Simulation summary

DFT-PBEsol gives a neutral Ru vacancy (site 1 of 2) in Ti6Ru7Al16 (Fm-3m) (29-atom cell) a density of states within about 0.4 eV of the Fermi level of 0.725 states/eV per atom. PET-OMAD-S (machine-learned potential) predicts that a neutral Y vacancy (next to 2 As, 1 Ga and 3 Se) in Y6GaAs2Se3 (C2/m) (36-atom cell, from the pure elements) has a formation energy of 3.42 eV. DFT-PBEsol gives the (001) surface of ZrBi (P4/nmm) (6.3 Å film) a work function of 4.53 eV. r²SCAN+SOC predicts that the AlGaPtSc (010) surface (Cmc21) (slab thickness = 9.7 Å) has a surface energy of 1.52 J/m2. DFT-r2SCAN predicts that RuIr3O8 (Immm) has a formation energy of -1.02 eV/atom. DFT-r2SCAN gives the point defect O_i^0 in BeSrAsH (P4/nmm) (32-atom supercell, elemental reference states) a formation energy of -3.56 eV. DFT-HSE06 predicts that a neutral Pd vacancy in Ca2Pd2Cu (Immm) (30-atom cell, from the pure elements) (remark: doubtful: it includes the strain energy of another functional's geometry) has a formation energy of 1.99 eV. SOGGA predicts that the (110) surface of Al2GeSe (I-42d) (4.1 Å film) has an electron affinity of 3.85 eV. SOGGA gives the Bi2CoLa4 (100) surface (I4/mmm) (slab thickness = 5.0 Å) a work function of 2.72 eV. BEEF-vdW predicts that the Mo5Ta4Ti (110) surface (P4/mmm) (slab thickness = 9.0 Å) has a theoretical band gap of 0.00 eV. PET-MAD-S 1.6 (machine-learned potential) gives ZnSe (P42/mnm) a volume of 23.9 Å³/atom. As measured, ZnSe (F-43m) has a volume of 22.76 Å³/atom (diffraction). DFT-HSE06 predicts that the (100) surface of V2Se3 (P-1) (12.3 Å film) (remark: not the ground state) has a magnetic moment of 0.80 μB/atom. DFT-PBEsol gives the SnLaO (100) surface (P4/nmm) (slab thickness = 10.1 Å) a theoretical band gap of 0.00 eV. DFT-HSE06 predicts that Au3Zn13 (Amm2) (remark: doubtful) has a density of states within about 0.4 eV of the Fermi level of 0.241 states/eV per atom. r²SCAN+rVV10 gives the point defect V_Se^0 (next to 1 Cu and 3 Ti) in InTi4CuSe8 (I-4m2) (28-atom host supercell) a density of states within about 0.4 eV of the Fermi level of 0.327 states/eV per atom, a spin polarisation near the Fermi level of 78.03 %, a net spin moment of the cell of 7.877 μB and a largest spin moment on one atom of 0.927 μB. r²SCAN+D3(BJ) predicts that ordered WTe0.25S1.75 (Pm) has a mean distance from Te to its 3 nearest neighbours of 2.812 Å and a mean distance from S to its 3 nearest neighbours of 2.433 Å. DFT-r2SCAN gives the Pt5W (010) surface (Cmmm) (slab thickness = 5.9 Å) a surface energy of 1.80 J/m2. PET-MAD-S 1.6 (machine-learned potential) predicts that Ge2SnSi2C3 (P1) has a volume of 14.4 Å³/atom. SCAN predicts that Au4ScMg2Sr (R-3m) has a density of states within about 0.4 eV of the Fermi level of 0.511 states/eV per atom. DFT-PBEsol gives the InPt2La2 (100) surface (P4/mbm) (slab thickness = 7.8 Å) a surface energy of 1.33 J/m2. DFT-PBEsol predicts that the ordered TiTa0.5Nb1.5 (001) surface (P-1) (slab thickness = 13.8 Å) has a theoretical band gap of 0.00 eV. DFT-HSE06 gives a (010) film of ScZrZn3 (about 13 Å thick (on the ordered crystal's own axes), with Mg for the outermost Sc) a work function of 3.75 eV. r²SCAN+SOC gives the point defect Ge_In in InZn2La (Pmma) (1/8 substitution) a density of states within about 0.4 eV of the Fermi level of 0.428 states/eV per atom. DFT (LDA) predicts that the point defect As_Sn (next to 1 Ge, 1 Si and 2 Sn) in SnGe2Si4 (P1) (1/4 substitution) (remark: doubtful: it includes the strain energy of another functional's geometry) has a substitution energy of -0.08 eV. rVV10 gives a free-standing 2D crystal of Ti2TeSe6 (C2/m) (1 ML) (remark: doubtful: the gap is so narrow that the bands may be inverted) an electron effective mass of 0.65 m_e. rVV10 gives the point defect V_Ge^0 (5-fold site) in Mg4SrGe3 (P4/mmm) (32-atom host supercell) (remark: doubtful: the average over energy may be far from the value at the Fermi level itself, and can even change the other way) a density of states within about 0.4 eV of the Fermi level of 0.224 states/eV per atom. DFT-PBEsol gives PtMgBa2O6 (Fm-3m) a density of states within about 0.4 eV of the Fermi level of 0.622 states/eV per atom. MS2 gives AlGa5P5As (P1) a theoretical widest gap near the Fermi level of 0.977 eV and a theoretical gap between filled and empty levels of 0.977 eV. DFT (LDA) gives a sheet of MoSSe (R3m) (2 layers) a theoretical band gap of 1.03 eV. In the lab, MoSSe (P3m1) shows an optical gap of 1.78 eV (film, 1 layer, 0 K, photoluminescence of the neutral exciton). SevenNet-l3i5 (machine-learned potential) gives full-Heusler Fe2TiSi a shear modulus (Hill average) of 76.26 GPa, a Young's modulus (Hill average) of 207.5 GPa, an elastic constant C11 of 327.6 GPa, an elastic constant C12 of 207.3 GPa, an elastic constant C44 of 89.37 GPa and a Poisson's ratio (Hill average) of 0.360. DFT-r2SCAN gives CaLaAgTe3 (P21/m) an electron effective mass of 0.42 m_e. MACE-MPA-0 (machine-learned potential) gives Au substituting for Pt (next to 6 Te) in mitrofanovite Pt3Te4 (R-3m) (1 in 12) a substitution energy of 1.16 eV.